Calculated properties

r2SCAN gives BN₅Sn₃ (P2₁/m) a volume per atom of 11.6 Å³ per atom.

r2SCAN predicts that Mo₂O₅Si (P6̄2m) has a volume per atom of 12.0 Å³ per atom.

HSE06 gives AlAs₃Ga₂MgS₂Zn (R3m) a volume per atom of 22.4 Å³ per atom.

r2SCAN predicts that Cd₂Cu₂O₅ (P4₂/m) has a volume per atom of 11.7 Å³ per atom.

HSE06 gives Ba₂Ni₂O₅ (R3̄m) a volume per atom of 16.0 Å³ per atom.

r²SCAN+rVV10 predicts that monoclinic Cu₂S₃Sn has a volume per atom of 19.7 Å³ per atom. When it is measured, the volume is 20.11 Å³/atom (diffraction).

HSE06 predicts that MoO₅Sc₂ (P2₁/c) has a volume per atom of 11.2 Å³ per atom.

r2SCAN gives CGaMn₂ (R3̄m) a volume per atom of 11.3 Å³ per atom.

r²SCAN+U predicts that CuMgV2O6 (P-1) has a volume per atom of 9.9 Å³ per atom.

r2SCAN predicts that Ca3SnO5 (P21/c) (no spin) has a volume per atom of 13.4 Å³ per atom.

r²SCAN+U predicts that ScVO(PO4) (C2/c) has a volume per atom of 11.9 Å³ per atom.

r²SCAN+rVV10 predicts that Fe2(S2)(SO4)2·22H2O (P-1) has a volume per atom of 8.6 Å³ per atom.